ferroelectric α-K2ZnBr4: calculated and measured properties

Volume: calculated: DFT-PBE 36.04 Å³/atom; HSEsol 34.35 Å³/atom | measured: 32.63 Å³/atom (144 K, diffraction)